Calculated properties

Compound; Symmetry; System; experiment; Method; Remark; Mean atomic volume [Å³/atom]
chalcopyrite GaCuTe2; #122; +1% uniaxial strain along [110]; -; DFT-r2SCAN; -; 27.5
rhombohedral Zn5Mg2Se2Te5; #160; -; -; PET-OMat-S (machine-learned potential); -; 29.0
tetragonal Rb2GeBr4; #139; -; -; WC; -; 36.2
rhombohedral Hg; -; -; volume 23.35 Å³/atom (diffraction); DFT-HSE06; -; 27.7
FeNiAs; P-62m; -; -; BEEF-vdW; "not the ground state; doubtful"; 12.9
monoclinic KRbC2; #9; -; -; DFT-PBEsol; -; 26.4
BaO6Br2; C2/c; -; volume 17.99 Å³/atom (diffraction); AM05; -; 17.2
monoclinic TaYS4; #10; -; -; r²SCAN+D3(BJ); -; 22.9
monoclinic InY5N6; #10; -; -; DFT-r2SCAN; -; 14.4
hexagonal InZr4MgC2; #187; -; -; PET-OMat-S (machine-learned potential); -; 18.8
hexagonal TiSe2; #186; at 2 GPa; TiSe2 (P-3m1) at ambient pressure: volume 21.80 Å³/atom (diffraction); r²SCAN+D3(BJ); -; 21.1
C54 TiGe2; #70; +3% uniaxial strain along [010]; unstrained TiGe2 (Fddd): volume 15.97 Å³/atom (diffraction); DFT-r2SCAN; -; 16.2
Ag2AlGaSSe3; P1; -; -; DFT (LDA); -; 22.5
monoclinic HfSnBr6; #12; -; -; PET-OMat-S+D3(BJ) (machine-learned potential); -; 32.8
trigonal ZrHf3Se3Te5; #156; -; -; r²SCAN+D3(BJ); -; 28.7
Ga4GeSb2Te; Cm; -; -; DFT-r2SCAN; -; 27.9